HSE06+D3(BJ) gives NbSe₂H [R3m] (at the lattice parameters of NbS₂H) a theoretical band gap of 1.10 eV.

mBEEF predicts that Sn₂Te₃ [P-3m1] (remark: doubtful: it includes the strain energy of another functional's geometry) has an energy of formation of -0.15 eV per atom.

BEEF-vdW predicts that Ru₄GeSi₃ [R3] (under 8 GPa pressure) has a theoretical smallest direct gap of 0.280 eV.

GGA-PBEsol predicts that AsPO₄ [Cmcm] has an energy of formation of -1.75 eV per atom.

r2SCAN+D3(BJ) gives rhombohedral WS₂ (under +3% shear between [1-100] and [11-20]) an energy relative to the unstrained cell of 5.002 meV/atom and a shear stress of 2.967 GPa.

optB88-vdW predicts that Sn₃Si₂ [I4₁/amd] (remark: without LO-TO splitting) has a top optical phonon of 361 cm⁻¹.

SevenNet-l3i5 (machine-learned potential) gives CsNaSn₂Sb₂ [P-3m1] an energy of formation of -0.25 eV per atom.

PET-OMAD-S (machine-learned potential) gives Mg₃PbSe₄ [I-42m] an elastic constant C44 of 3.80 GPa, a Poisson's ratio (Hill average) of 0.435, a longitudinal speed of sound in a polycrystal of 3.324 km/s, a transverse speed of sound in a polycrystal of 1.126 km/s and an elastic Debye temperature of 124.2 K.

rSCAN gives VGe₂ [I4/mmm] (remark: doubtful: it includes the strain energy of another functional's geometry) an energy of formation of -0.09 eV per atom.

r²SCAN gives Sc2RuIn [P4/mmm] (remark: doubtful) a mean Fermi velocity of 6.031 10⁵ m/s.

GGA-PBEsol gives K2HSCl [P21/m] (on the lattice of K2HSBr) (remark: without LO-TO splitting) a top optical phonon of 2572 cm⁻¹.

BLYP gives SrCaNi2C2 [Fmmm] an energy of formation of -0.16 eV per atom.

r2SCAN+D3(BJ) gives Na3Cd2Cl7 [I4/mmm] (remark: without LO-TO splitting) a top optical phonon of 294 cm⁻¹.

r²SCAN gives WPt₃ [I4/mmm] (under 5 GPa pressure) (remark: without LO-TO splitting) a top optical phonon of 189 cm⁻¹.

r²SCAN predicts that Ta₂Au [P4/nmm] has an energy of formation of -0.13 eV per atom.

r2SCAN+D3(BJ) predicts that FrAgCu₂Se₂ [C2/m] (-1% (010) biaxial strain) has a volume of 30.6 Å³ per atom.

r²SCAN predicts that LiNbO3-type MgTiO₃ (+1% axial strain in the [11-20] direction) has a volume of 10.2 Å³ per atom. Experiment gives unstrained MgTiO3 (R-3) a volume of 10.26 Å³/atom (diffraction).

DFT-LDA gives GaAsO₄ [Cmmm] a volume of 9.3 Å³ per atom. Measurements on GaAsO4 (P3121) find a volume of 13.61 Å³/atom (173 K, diffraction).

SevenNet-l3i5 (machine-learned potential) gives K₂RuBr₆ [Fm-3m] (remark: without LO-TO splitting) a top optical phonon of 230 cm⁻¹.

r²SCAN gives ZrNbGa4 [F-43m] a density of states within about 0.4 eV of the Fermi level of 0.339 states/eV per atom and a highest zone-centre vibration of the computed cell of 318.0 cm⁻¹.

GGA-PBEsol gives Ga₇P₃As₂Sb₂ [R3m] a lowest optical phonon at the zone centre (negative if imaginary) of 31.85 cm⁻¹.

r2SCAN+rVV10+SOC gives Na₂Pb₂S₃ [C2/m] an energy of formation of -0.87 eV per atom.

vdW-DF3-opt1 gives MgHfZrIn [P2/m] a theoretical band gap of 0.00 eV.

GGA-PBEsol predicts that Ni₄Au [R-3m] (under 4 GPa pressure) has a volume of 11.8 Å³ per atom.